First-principles data

| Formula | Space group | Case | Theory | Remark | Computed energy band gap [eV] | measured |
|---|---|---|---|---|---|---|
| 4H-silicon carbide | - | - | DFT-PBE | - | 2.22 | band gap 3.2 eV (4H, 298 K) |
| tetragonal cerium cobalt aluminum arsenide Ce2Co2AlAs | P4mm | - | DFT (r2SCAN) | - | 0.00 | - |
| NiVAs2 | Pmn21 | - | DFT (LDA) | - | 0.00 | - |
| monoclinic magnesium zinc oxide MgZn3O4 | Cm | external pressure of 5 GPa | DFT-PBEsol | - | 1.30 | Mg0.25Zn0.75O (alloy, wurtzite, P63mc): band gap 3.8 eV (film, 300 K, optical absorption) |
| monoclinic iron arsenic sulfide | P2_1/c | (100)-plane biaxial strain: -4.5%, cell clamped out of plane | DFT (LDA) | doubtful | 0.83 | unstrained FeAsS (P21/c): band gap 0.78 eV |
| cesium bismuth bromide perovskite | - | +4.5% uniaxial strain parallel to [1-100] | HSE06@PBE | - | 3.09 | Cs3Bi2Br9 (P-3m1): band gap 2.54 eV (undoped) |
| Nb2MoRu9 | P4/mmm | at 4 GPa | TPSS | - | 0.00 | - |
| orthorhombic lanthanum yttrium aluminum oxide LaYAl2O6 | Imm2 | - | GW (G₀W₀@PBE) | - | 5.99 | - |